{"formula": "β-MoSi₂", "sg": "P6₂22", "case": "+3% (0001) biaxial strain", "observed": "unstrained MoSi2 (I4/mmm): highest zone-centre phonon = 440 cm⁻¹ (Raman scattering)", "xc": "PET-OMat-S (machine-learned potential)", "remark": "without LO-TO splitting", "highest phonon wavenumber at q = 0 (without LO–TO splitting) [1/cm]": 414}
{"formula": "CsCl-type ZnY", "observed": "C11 = 94 GPa, C12 = 46.5 GPa (single crystal, single-crystal measurement)", "xc": "r²SCAN", "mean density of states in a window of roughly ±0.2 eV centred on E_F [states/eV per atom]": 0.902, "mean magnitude of the group velocity on the Fermi surface [10⁵ m/s]": 3.854, "isotropic shear modulus μ (Hill approximation) [GPa]": 38.98, "Hill-averaged Young's modulus [GPa]": 97.71, "single-crystal elastic constant C11 [GPa]": 101.5, "single-crystal elastic constant C12 [GPa]": 48.28}